First-principles data

alpha-lithium metaborate, -2.25% uniaxial strain parallel to [001] | HSE06@PBE | theoretical direct gap E_g,dir 7.643 eV; vs lab value: unstrained LiBO2 (P21/c): optical gap 7.56 eV (vacuum-UV transmission cutoff)
CdTiO2Se in No. 123 | DFT (PBEsol) | ΔE_f -1.65 eV/atom
L10 NiFe in P4/mmm, -3% biaxial strain in the (001) plane | DFT (PBEsol) | frequency of the lowest Γ-point optical mode (negative values denote imaginary frequencies) 207.7 cm^-1
Ru3Co6Ni5 in No. 156 | SevenNet-0 (machine-learned potential) | ΔE_f 0.11 eV/atom
La2Au3Sb in No. 25 | DFT (PBEsol) | theoretical bandgap energy 0.00 eV
V3Zn3B in No. 227 | DFT (PBE) | lattice parameter along the a axis 11.33 Å
NaMnBi in P4/nmm, -0.75% biaxial strain in the (110) plane | r2SCAN meta-GGA | lattice parameter along the a axis 4.535 Å | c-axis length 7.574 Å | density 6.116 g/cm3 | ⟨d_NN⟩ 2.988 Å | ε_⊥ (normal to the (110) plane) 0.631 %; vs lab value: unstrained NaMnBi (P4/nmm): a = 4.527, c = 7.672 Å (powder, 16 K, neutron diffraction)
BaAlAsO3F2 in No. 190 | DFT (PBEsol) | density 4.805 g/cm3 | ⟨d_NN⟩ 1.969 Å | lattice parameter along the a axis 5.577 Å | c-axis length 8.345 Å | mean distance between the arsenic site and the 3 closest atoms 1.990 Å
SnZrO3 in No. 160, (0001) in-plane biaxial strain of +1%, no out-of-plane cell relaxation | DFT (PBEsol) | static ε_r 25.8
HfCrCN in No. 160 | SCAN (remark: doubtful: it includes the strain energy of another functional's geometry) | ΔE_f -1.03 eV/atom
PbMgSSe in R3m, at 2 GPa | DFT (PBE) | dilatation ΔV/V -4.684 %
zirconium monosulfide (ZrS) in No. 129 | DFT (PBEsol) | density 5.913 g/cm3 | ⟨d_NN⟩ 2.593 Å | lattice parameter along the a axis 3.577 Å | c-axis length 5.412 Å | mean distance between the sulfur site and the 14 closest atoms 3.107 Å; vs lab value: a = 3.55, c = 6.31 Å (tetragonal)
CaMg14Nb in No. 187, +0.8% (0001) biaxial strain | WC | theoretical bandgap energy 0.00 eV
NbCo2 in No. 227 | PET-OMat-S (machine-learned potential) | atomic volume 12.6 Å^3/atom; vs lab value: volume 12.95 Å³/atom (diffraction)
Pb2CdSn3Te6 in No. 123, -0.5% uniaxial strain parallel to [110] | DFT (PBEsol) | mean lateral strain ε_lat 0.031 %
2H-tungsten(IV) selenide | PBE0@PBE | theoretical bandgap energy 2.05 eV; vs lab value: band gap 1.25 eV (an indirect gap, at an unstated temperature)
Zn3SeTe2 in No. 164 | DFT-LDA | D(E) averaged from about 0.2 eV below to about 0.2 eV above E_F 0.411 states/eV per atom
La3YAl4O12 in No. 229 | DFT (PBEsol) | ΔE_f -3.38 eV/atom
ordered GaP0.5As0.5 in No. 156, +2.4% (0001) biaxial strain | HSE06@PBE | theoretical bandgap energy 1.21 eV; vs lab value: unstrained GaP0.5As0.5 (alloy, F-43m): band gap 2.05 eV
ordered MoS1.75Se0.25 in No. 6, +1.5% uniaxial strain parallel to [010] | HSE06@PBE | theoretical bandgap energy 1.21 eV
CsCl-type TiCo | r2SCAN meta-GGA (remark: doubtful) | atomic volume 12.9 Å^3/atom
ordered ZnSe0.5Te0.5 in No. 156, -1.5% (11-20) biaxial strain | PBE+D3 | frequency of the lowest Γ-point optical mode (negative values denote imaginary frequencies) 25.04 cm^-1
ordered Mg0.5Zn0.5Se in No. 156, +2.4% (0001) biaxial strain | DFT (PBE) | atomic volume 26.0 Å^3/atom
LiTaF3 in No. 148 | DFT (PBE) (remark: doubtful: the gap is so narrow that the bands may be inverted) | electron band mass 0.18 m_e